With DFT-LDA, we obtain for CuTa2Sb3 (P-4m2) a second-order elastic constant C33 of 275.3 GPa, a second-order elastic constant C44 of 89.94 GPa, a ν (Hill average) of 0.258, a longitudinal sound velocity v_l (polycrystalline) of 4.770 km s⁻¹, a polycrystalline shear wave velocity of 2.722 km s⁻¹ and an elastic Debye temperature θ_D of 337.8 K. Calculations on KLiS (P-6m2) with optPBE-vdW yield a second-order elastic constant C33 of 49.57 GPa, a second-order elastic constant C44 of 13.13 GPa, a ν (Hill average) of 0.226, a longitudinal sound velocity v_l (polycrystalline) of 5.333 km s⁻¹, a polycrystalline shear wave velocity of 3.173 km s⁻¹ and an elastic Debye temperature θ_D of 366.3 K. Calculations on SrRuGa (P4/nmm) with GGA-PBEsol yield a second-order elastic constant C33 of 42.02 GPa, a second-order elastic constant C44 of 13.97 GPa, a direction-averaged Drude plasma frequency of 3.159 eV, a basal-plane Drude plasma energy ħω_p of 3.438 eV, an unscreened plasma frequency along c of 2.511 eV and a bulk resistivity × MFP, directional mean of 19.56 10⁻¹⁶ Ω m². Calculations on Y2ScInO (P4/mmm) with GGA-PBEsol yield a second-order elastic constant C33 of 168.3 GPa, a second-order elastic constant C44 of 63.69 GPa, a ν (Hill average) of 0.252, a longitudinal sound velocity v_l (polycrystalline) of 5.324 km s⁻¹, a polycrystalline shear wave velocity of 3.065 km s⁻¹ and an elastic Debye temperature θ_D of 374.8 K. Calculations on VNb4N5 (P-6m2) with HSE yield a second-order elastic constant C33 of 898.9 GPa, a second-order elastic constant C44 of 244.8 GPa, a ν (Hill average) of 0.211, a longitudinal sound velocity v_l (polycrystalline) of 9.287 km s⁻¹, a polycrystalline shear wave velocity of 5.618 km s⁻¹ and an elastic Debye temperature θ_D of 851.8 K. Calculations on SbRuO3 (R3c) with SOGGA11 yield a second-order elastic constant C33 of 214.8 GPa, a second-order elastic constant C44 of 101.8 GPa, a max. Γ phonon freq. (computed cell) of 560.0 1/cm, a ν (Hill average) of 0.335, a longitudinal sound velocity v_l (polycrystalline) of 5.604 km s⁻¹ and a polycrystalline shear wave velocity of 2.794 km s⁻¹. Calculations on Ca2IrPt3 (R-3m) with optB88-vdW yield a second-order elastic constant C33 of 263.6 GPa, a second-order elastic constant C44 of 57.66 GPa, a ν (Hill average) of 0.301, a longitudinal sound velocity v_l (polycrystalline) of 4.283 km s⁻¹, a polycrystalline shear wave velocity of 2.283 km s⁻¹ and an elastic Debye temperature θ_D of 285.4 K. With r²SCAN, we obtain for tetragonal hafnium oxide (at 5 GPa) a second-order elastic constant C33 of 373.3 GPa, a second-order elastic constant C44 of 38.60 GPa, a ν (Hill average) of 0.329, a longitudinal sound velocity v_l (polycrystalline) of 5.660 km s⁻¹, a polycrystalline shear wave velocity of 2.858 km s⁻¹ and an elastic Debye temperature θ_D of 433.2 K. Experiment gives HfO2 (P21/c) at ambient pressure a Debye temperature of 484 K (polycrystal, from elastic constants, from sonic-resonance elastic moduli). Experiment gives HfO2 (phase not stated) at ambient pressure a Poisson's ratio of 0.25 (bulk value). With GGA-PBEsol, we obtain for KMg2BO3Br2 (R32) a second-order elastic constant C33 of 27.79 GPa, a second-order elastic constant C44 of 5.49 GPa, a max. Γ phonon freq. (computed cell) of 1256 1/cm, a ν (Hill average) of 0.320, a longitudinal sound velocity v_l (polycrystalline) of 4.369 km s⁻¹ and a polycrystalline shear wave velocity of 2.248 km s⁻¹. Calculations on SrRh2P2 (I4/mmm) with GGA-PBEsol yield a second-order elastic constant C33 of 98.27 GPa, a second-order elastic constant C44 of 26.77 GPa, a ν (Hill average) of 0.303, a longitudinal sound velocity v_l (polycrystalline) of 4.821 km s⁻¹, a polycrystalline shear wave velocity of 2.563 km s⁻¹ and an elastic Debye temperature θ_D of 326.3 K. Calculations on Hf3ON (R3m) with GGA-PBEsol yield a second-order elastic constant C33 of 335.3 GPa, a second-order elastic constant C44 of 116.1 GPa, a direction-averaged Drude plasma frequency of 4.918 eV, a basal-plane Drude plasma energy ħω_p of 3.995 eV, an unscreened plasma frequency along c of 6.376 eV and a bulk resistivity × MFP, directional mean of 12.74 10⁻¹⁶ Ω m². Calculations on Sc2HfIr2 (P-3m1) with HSE12s yield a second-order elastic constant C33 of 177.2 GPa, a second-order elastic constant C44 of 74.01 GPa, a ν (Hill average) of 0.326, a longitudinal sound velocity v_l (polycrystalline) of 4.491 km s⁻¹, a polycrystalline shear wave velocity of 2.281 km s⁻¹ and an elastic Debye temperature θ_D of 281.9 K. Calculations on Hf5Pt3 (P-4m2) with GGA-PBEsol yield a second-order elastic constant C33 of 364.6 GPa, a second-order elastic constant C44 of 55.49 GPa, a ν (Hill average) of 0.319, a longitudinal sound velocity v_l (polycrystalline) of 3.997 km s⁻¹, a polycrystalline shear wave velocity of 2.063 km s⁻¹ and an elastic Debye temperature θ_D of 261.4 K. With GGA-PBEsol, we obtain for ScAlGe (I4/mmm) a second-order elastic constant C33 of 222.2 GPa, a second-order elastic constant C44 of 33.45 GPa, a direction-averaged Drude plasma frequency of 4.104 eV, a basal-plane Drude plasma energy ħω_p of 4.103 eV, an unscreened plasma frequency along c of 4.104 eV and a bulk resistivity × MFP, directional mean of 15.66 10⁻¹⁶ Ω m². With GGA-PBEsol, we obtain for K2PbHgCl6 (R3) a second-order elastic constant C33 of 27.45 GPa, a second-order elastic constant C44 of 6.92 GPa, a ν (Hill average) of 0.394, a longitudinal sound velocity v_l (polycrystalline) of 3.009 km s⁻¹, a polycrystalline shear wave velocity of 1.257 km s⁻¹ and an elastic Debye temperature θ_D of 136.3 K. With GGA-PBEsol, we obtain for TaNbAg (P4/nmm) a second-order elastic constant C33 of 251.7 GPa, a second-order elastic constant C44 of 46.40 GPa, a direction-averaged Drude plasma frequency of 4.866 eV, a basal-plane Drude plasma energy ħω_p of 4.942 eV, an unscreened plasma frequency along c of 4.710 eV and a bulk resistivity × MFP, directional mean of 10.95 10⁻¹⁶ Ω m².